Calculated properties

HSE06 run on strontium lanthanum gallium oxide (Sr2LaGaO5) (space group Pna21) finished: calculated least direct gap = 5.34 eV, calculated band gap with spin-orbit coupling = 5.33 eV
HSE06 run on LiSbBr4 (space group P2/m) finished: calculated least direct gap = 2.74 eV
HSE06 run on sulvanite-type Cu3VTe4 finished: calculated least direct gap = 1.34 eV, calculated band gap with spin-orbit coupling = 1.00 eV
HSE06 run on wurtzite ZnO (space group P63mc) finished: calculated least direct gap = 2.52 eV; vs measured: band gap 3.2 eV (300 K)
HSE06 run on CuZn2InSe4 (space group I-4) finished: calculated least direct gap = 1.40 eV, calculated band gap with spin-orbit coupling = 1.31 eV
HSE06 run on pyrochlore Y2Hf2O7 finished: calculated least direct gap = 4.81 eV
HSE06 run on high-temperature clinoenstatite (MgSiO3) (space group C2/c) finished: calculated least direct gap = 6.73 eV, density = 3.08 g/cm³, energy above competing phases = 8 meV/atom; vs measured: MgSiO3 (enstatite, Pbca): band gap 8.8 eV (300 K, normal-incidence specular reflectance), density 3.19 g/cm³ (initial density before shock)
HSE06 run on BiTiNbO6 (space group P1) finished: calculated least direct gap = 3.84 eV, calculated band gap with spin-orbit coupling = 3.48 eV, density = 6.14 g/cm³, energy above competing phases = 7 meV/atom
r2SCANh run on ordered Mg0.25Hg0.75Se (space group P-43m) finished: calculated least direct gap = 0.76 eV, density = 6.87 g/cm³, energy above competing phases = 11 meV/atom
HSE06 run on Mg4CdS5 (space group R3m) finished: calculated least direct gap = 3.34 eV, calculated band gap with spin-orbit coupling = 3.32 eV
HSE06 run on CuGeAsTe (space group Pca21) finished: calculated least direct gap = 0.32 eV
HSE06 run on titanium oxide (Ti8O13) (space group R-3) finished: calculated least direct gap = 0.64 eV
HSE06 run on CaLaMgTaO6 (space group Pc) finished: calculated least direct gap = 5.89 eV
HSE06 run on CdAlSbS (space group Pca21) finished: calculated least direct gap = 1.87 eV, calculated band gap with spin-orbit coupling = 1.74 eV
HSE06+D3 run on mercury cadmium telluride (HgCd2Te3) (space group Cc) finished: calculated least direct gap = 1.13 eV, calculated band gap with spin-orbit coupling = 0.82 eV, density = 6.68 g/cm³, energy above competing phases = 4 meV/atom
HSE06 run on thulium silver antimonide (Tm3Ag3Sb4) (space group I-43d) (remark: 4f levels left out) finished: calculated least direct gap = 1.15 eV, calculated band gap with spin-orbit coupling = 0.90 eV
r2SCAN run on ordered inverse spinel Zn2SnO4 (space group P4122) finished: calculated least direct gap = 2.00 eV
HSE06 run on barium mercury sulfide (Ba2HgS3) (space group Pnma) finished: calculated least direct gap = 2.33 eV, calculated band gap with spin-orbit coupling = 2.30 eV
r2SCAN run on intermetallic Ba5Bi3 (space group P63/mcm) finished: calculated least direct gap = 0.17 eV, calculated band gap with spin-orbit coupling = 0.00 eV
HSE06 run on rubidium molybdenum oxide (Rb2Mo3O10) (space group C2/c) finished: calculated least direct gap = 4.97 eV
HSEsol run on hafnium vanadium oxide (HfV2O6) (space group Pbcn) finished: calculated least direct gap = 1.97 eV, density = 7.03 g/cm³, energy above competing phases = 9 meV/atom
HSE06 run on AlV3O9 (space group C2/c) finished: calculated least direct gap = 3.90 eV
HSE06 run on Ag2CdGeS4 (space group Pmn21) finished: calculated least direct gap = 1.77 eV, density = 4.72 g/cm³, energy above competing phases = -12 meV/atom; vs measured: density 4.8334 g/cm³ (orthorhombic, Pmn2_1, X-ray density); Ag2CdGeS4 (Pna21): band gap 2.32 eV (UV/vis/NIR diffuse reflectance)
r2SCANh run on pyrite-type PtSb2 finished: calculated least direct gap = 0.49 eV, density = 10.72 g/cm³, energy above competing phases = -209 meV/atom; vs measured: smallest direct gap 0.4 eV, density 10.964 g/cm³ (300 K)
r2SCAN run on ordered Rb0.25Na0.75Li3GeO4 (space group I4/m) finished: calculated least direct gap = 4.73 eV
r2SCAN0 run on HfSiO4 (space group I41/amd) finished: calculated least direct gap = 8.88 eV, density = 7.04 g/cm³, energy above competing phases = -44 meV/atom; vs measured: density 7 g/cm³ (tetragonal, 298 K)
HSE06 run on TbTiO3Br (space group C2/m) (remark: 4f levels left out) finished: calculated least direct gap = 4.40 eV, calculated band gap with spin-orbit coupling = 4.29 eV
HSE06 run on indium tin oxide (In2SnO5) (space group Pnma) finished: calculated least direct gap = 2.71 eV, calculated band gap with spin-orbit coupling = 2.56 eV, density = 7.11 g/cm³, energy above competing phases = 84 meV/atom
HSE06 run on Rb2PrCl5 (space group Pnma) (remark: 4f levels left out) finished: calculated least direct gap = 6.16 eV
HSE06 run on ordered ZnSiSb1.5P0.5 (space group C2) finished: calculated least direct gap = 1.31 eV, calculated band gap with spin-orbit coupling = 1.15 eV
HSE06 run on AuGeAs (space group C2) finished: calculated least direct gap = 0.83 eV
HSE06 run on Ga3AsTe3 (space group Cm) finished: calculated least direct gap = 0.40 eV